formula  symmetry  experimental value  theory  optical refractive index  double refraction
olivine-type CaYGaO4  -  -  HSE06, of the electrons alone, at long wavelengths  1.802  0.005
La2S3  Pnma  La2S3 (phase not stated): refractive index = 2.85 (at 589 nm, only one index listed)  r2SCAN, of the electrons alone, at long wavelengths  2.625  0.041
Sr2P2O7  P-1  -  HSE06, of the electrons alone, at long wavelengths  1.608  0.021
SnGe2O6  C2/c  -  r2SCAN, of the electrons alone, at long wavelengths  1.813  0.008
alpha-PbO2-type MgF2  -  MgF2 (P42/mnm): refractive index = 1.38 (approximate), size of the birefringence = 0.012 (single crystal, at 589.3 nm)  r2SCAN, of the electrons alone, at long wavelengths  1.402  0.009
ordered Zr0.75Ti0.25O2  I-42m  -  r2SCAN, of the electrons alone, at long wavelengths  2.292  0.142
LiSc(SeO4)2  I-4  -  r2SCAN, of the electrons alone, at long wavelengths  1.936  0.055
La2TiO5  Pnma  -  r2SCAN, of the electrons alone, at long wavelengths  2.059  0.058
Ba5Sc6O14  Cmc21  -  r2SCAN, of the electrons alone, at long wavelengths  1.853  0.014
Mn3Al2Si3O12  Ia-3d  refractive index = 1.8 (at 589 nm)  HSE06, on the structure from r2SCAN+U, of the electrons alone, at long wavelengths  1.796  0.000
KTaO3  Pm-3m  refractive index = 2.24 (cubic, single crystal, at 623 nm)  r2SCAN, of the electrons alone, at long wavelengths  2.217  0.000
MgMo2O7  P21/c  -  HSE06, of the electrons alone, at long wavelengths  1.676  0.092
Mg2GeSiN4  Pmn21  -  HSE06, of the electrons alone, at long wavelengths  2.065  0.090
CaSiF6  Fm-3m  -  r2SCAN, of the electrons alone, at long wavelengths  1.336  0.000
ordered Zr0.5Ti0.5O2  P21212  Zr0.5Ti0.5O2 (Pbcn): refractive index = 2.2 (film, at 500 nm)  r2SCAN, of the electrons alone, at long wavelengths  2.378  0.141
KZn4Sb3O12  R3  -  r2SCAN, of the electrons alone, at long wavelengths  1.934  0.016
Ca7MgPt24O48  Cmmm  -  r2SCAN, of the electrons alone, at long wavelengths  3.300  0.753
La2MgTiO6  P21/c  -  r2SCAN+U, of the electrons alone, at long wavelengths  2.182  0.033
monoclinic FeAsO4  P21/c  -  HSE06, on the structure from r2SCAN+rVV10, of the electrons alone, at long wavelengths  1.933  0.043
MgVO3  Cmcm  -  HSE06, of the electrons alone, at long wavelengths  1.724  0.144
RbYO2  R-3m  -  r2SCAN, of the electrons alone, at long wavelengths  1.856  0.097
BiTa3O9  P21/m  -  r2SCAN, of the electrons alone, at long wavelengths  2.347  0.149
Mg2SnGeN4  Pmn21  -  HSE06, of the electrons alone, at long wavelengths  2.198  0.135
wolframite-type MnWO4  -  refractive index = 2.22 (huebnerite, at 589 nm), size of the birefringence = 0.13 (hübnerite, single crystal, at 589 nm)  HSE06, on the structure from r2SCAN+U, of the electrons alone, at long wavelengths  2.171  0.144